Calculated properties

| compound | symmetry | case | method | remark | result | observed |
|---|---|---|---|---|---|---|
| Mg2STe | P4/mmm | at 8 GPa | HSE06@PBE | - | computed Eg 1.84 eV | - |
| Ni6SnO8 | Cc | - | PBE+U | - | a-axis lattice constant 7.374 Å; lattice parameter b 12.77 Å; unit cell dimension c 11.75 Å; lattice parameter β (conventional cell) 90.10 ° | - |
| SnSi3C2Ge2 | Cm | -1% biaxial strain in the (001) plane | DFT-r2SCAN | - | cell volume per atom 16.2 A^3/atom | - |
| cubic Ba2BiTaO6 | Fm-3m | - | DFT-PBEsol | - | effective mass of electrons 0.69 m₀ | - |
| tetragonal InGa2AsSb2 | I-4m2 | at the lattice parameters of InGa2PSb2 | DFT-PBEsol | - | computed Eg 0.00 eV | - |
| Ru4PdNi3Si4 | Pm | -0.5% uniaxial strain along [010] | DFT-PBEsol | - | computed Eg 0.00 eV | - |
| orthorhombic K4PbI6 | Pbam | uniaxial strain ε = +3% along [001] | DFT (LDA) | - | cell volume per atom 38.1 A^3/atom | - |
| hexagonal ordered InSe0.5S0.5 | P-6m2 | - | PET-OMat-S+D3(BJ) (machine-learned potential) | - | enthalpy of formation -0.54 eV/atom | - |
| trigonal Al3As2Sb | P3m1 | - | DFT-PBEsol | - | a-axis lattice constant 4.119 Å; unit cell dimension c 20.38 Å; mass per unit volume 3.909 g/cc; mean nearest-neighbour (NN) spacing 2.505 Å; shortest As–neighbor distance in the first coordination shell 2.469 Å; longest As–neighbour distance in the first coordination sphere 2.502 Å | - |
| ZrCl | - | 2D form, biaxial in-plane strain ε = -0.8% | DFT-PBEsol | - | lowest zone-centre optic mode frequency (negative when imaginary) 73.73 cm-1 | - |
| Mo4S6SeTe | Pm | - | PET-MAD-S 1.6+D3(BJ) (machine-learned potential) | - | lowest zone-centre optic mode frequency (negative when imaginary) 29.14 cm-1 | - |
| trigonal NbWC | P3m1 | uniaxial strain ε = +0.5% along [11-20] | PET-OMAD-S (machine-learned potential) | - | strain-induced change in total energy 0.233 meV/atom; uniaxial tensile stress (negative in compression) 1.352 GPa | - |
| cubic SrTiO3 | Pm-3m | uniaxial strain ε = -1% along [001] | AM05 | without LO-TO splitting | top zone-centre optical mode 549 cm-1 | unstrained SrTiO3 (cubic perovskite, Pm-3m): highest zone-centre phonon = 546 cm⁻¹ (earlier experimental reports) |
| R8 Ge | - | at p = 2.5 GPa | PET-OMat-S (machine-learned potential) | - | cell volume per atom 20.8 A^3/atom | Ge (Fd-3m) at ambient pressure: volume = 22.63 Å³/atom (diffraction) |
| σ-Ni2P2O7 | - | +2% equibiaxial strain in (001), other strain components zero | HSEsol | not the ground state | net magnetic moment μ 0.36 μB/atom | - |
| cubic Ca4Cl5F3 | P-43m | - | DFT-r2SCAN | - | enthalpy of formation -3.08 eV/atom | - |
| cubic SrRuO3 | Pm-3m | - | DFT-PBE | - | D(E) averaged from about 0.2 eV below to about 0.2 eV above EF 0.503 states/eV per atom; spin polarisation of the electronic states near the Fermi level 1.21 %; GH 82.18 GPa; Young's modulus E in the Hill approximation 211.2 GPa; elastic stiffness c11 310.5 GPa; elastic stiffness c12 90.46 GPa | SrRuO3 (Pnma): shear modulus = 60.1 GPa (sound velocities), Young's modulus = 161 GPa (sound velocities) |
| trigonal AgSbCl4 | P3m1 | - | PBE+D3(BJ) | - | enthalpy of formation -0.65 eV/atom | - |
| K3RbSeTe4 | Imm2 | -1% biaxial strain in the (001) plane | PET-OMat-S (machine-learned potential) | - | strain-induced change in total energy 0.695 meV/atom; average in-plane normal stress (+ tensile, − compressive) -0.261 GPa | - |
| Ruddlesden-Popper Ba2PbO4 | - | - | DFT (LDA) | - | computed lowest direct bandgap 1.483 eV | - |
| trigonal Na2PF | P3 | uniaxial strain ε = +1.5% along [0001] | DFT-PBEsol | - | a-axis lattice constant 6.507 Å; unit cell dimension c 6.113 Å; mass per unit volume 2.132 g/cc; mean nearest-neighbour (NN) spacing 2.186 Å; shortest P–neighbor distance in the first coordination shell 1.901 Å; longest P–neighbour distance in the first coordination sphere 2.078 Å | - |
| tetragonal Cr3P | I-4 | (001) biaxial strain, ε = +0.5% | MACE-MPA-0 (machine-learned potential) | doubtful | strain-induced change in total energy 0.655 meV/atom; average in-plane normal stress (+ tensile, − compressive) 1.849 GPa | - |
| cubic Mg2Ge | - | - | DFT-r2SCAN | - | a-axis lattice constant 6.354 Å; mass per unit volume 3.140 g/cc; mean nearest-neighbour (NN) spacing 2.751 Å; shortest Mg–neighbor distance in the first coordination shell 2.751 Å; longest Mg–neighbour distance in the first coordination sphere 2.751 Å | a = 6.39 Å, density = 3.08 g/cm³ (antifluorite) |
| MgCdSe2 | P3m1 | +1.5% biaxial strain in the (11-20) plane | DFT-PBE | - | cell volume per atom 28.7 A^3/atom | - |
| tetragonal YCo9Si4 | I4/mcm | - | DFT-PBE | - | cell volume per atom 12.1 A^3/atom | - |
| rhombohedral ordered Ta0.25Nb0.75P | R-3m | - | DFT-PBEsol | - | D(E) averaged from about 0.2 eV below to about 0.2 eV above EF 0.713 states/eV per atom; GH 87.28 GPa; Young's modulus E in the Hill approximation 226.7 GPa; elastic stiffness c11 299.7 GPa; elastic stiffness c12 105.2 GPa; elastic stiffness c13 156.5 GPa | - |
| Sn3ZnO4 | Pmm2 | -2.25% biaxial strain in the (001) plane | MACE-MPA-0+D3(BJ) (machine-learned potential) | - | strain-induced change in total energy 8.139 meV/atom; average in-plane normal stress (+ tensile, − compressive) -3.249 GPa | - |
| hexagonal HfMn6Sn6 | P6/mmm | uniaxial strain ε = +1.5% along [0001] | DFT-r2SCAN | - | net magnetic moment μ 1.59 μB/atom | - |
| trigonal V3S4Se2 | P-3m1 | uniaxial strain ε = +1.5% along [11-20] | PBE+D3(BJ) | doubtful | net magnetic moment μ 0.16 μB/atom | - |
| triclinic Ta2NbWSe8 | P-1 | - | DFT-r2SCAN | - | D(E) averaged from about 0.4 eV below to about 0.4 eV above EF 0.588 states/eV per atom | - |
| tetragonal Ga2AlNAs2 | I-4m2 | - | RPBE | - | computed Eg 0.00 eV | - |
| Ta3S4 | C2/m | -1% uniaxial strain along [100] | DFT-PBE | - | cell volume per atom 17.4 A^3/atom | - |